Simulation summary

MgS (#160) by HSE06 hybrid DFT -> calculated smallest direct gap 4.532 eV
CdMg$_3$Te$_4$ (#25) by r2SCAN meta-GGA -> calculated smallest direct gap 2.464 eV; vs measured: CdMg3Te4 (alloy, F-43m): band gap = 2.8 eV (film)
SiTaTi (#139) by r2SCAN meta-GGA -> resistivity times mean free path, ρλ (along c) 24.13 10⁻¹⁶ Ω m²
PbS$_4$Sc$_2$ (#166) by DFT-LDA -> lowest optical phonon at the zone centre (negative if imaginary) 21.19 cm⁻¹